1. A-lanthanum oxide: LAK, Reuss's bound, as under hydrostatic pressure compression modulus 113 GPa [experimental value: bulk modulus 102 GPa (powder, high-pressure X-ray diffraction)]